Simulation summary

We ran PBEsol on chalcopyrite CuBSe₂ (space group I4̄2d, no. 122) and found that its volume is 17 A^3/atom.
When Sc₂AsTe (space group R3m, no. 160) is calculated with r2SCAN, the volume is 23 A^3/atom.
We ran PET-OMat-S (machine-learned potential) on Pt (space group I4/mmm) and found that its volume is 16 A^3/atom. Measurements on Pt (Fm-3m) find a volume of 15.08 Å³/atom (diffraction).
When InGaZnO₄ (space group R3m, no. 160) (at 4 GPa) is calculated with MACE-MPA-0 (machine-learned potential), the volume is 12 A^3/atom.
When Ge5Si (space group I-4m2) (-0.8% biaxial strain in the (001) plane) is calculated with SOGGA, the volume is 22 A^3/atom.
We ran N12 on wurtzite-kesterite Cu₂ZnSiS₄ and found that its volume is 18 A^3/atom. Measurements on Cu2ZnSiS4 (Pmn21) find a volume of 18.26 Å³/atom (296 K, diffraction).
When W₂Ti₂CuAl₃ (space group P4mm, no. 99) is calculated with r2SCAN, the volume is 15 A^3/atom.
We ran r2SCAN on NaTaAs2 (space group I-42d) and found that its volume is 29 A^3/atom.